compound, symmetry, experiment, method, result
NiO2, R-3m, -, r2SCAN+U, bulk modulus 65 GPa
K5Na2LiSi8, Pbca, -, DFT-r2SCAN, lattice thermal conductivity in its best direction at 300 K by the Boltzmann equation in r2SCAN 0.49 W/(m K)
CuGe2P3, Imm2, "CuGe2P3 (alloy, F-43m): bulk modulus 86.7 GPa", DFT-r2SCAN, bulk modulus 90 GPa
MnCrSe2, C2/m, -, DFT-r2SCAN, volume 20 Å³/atom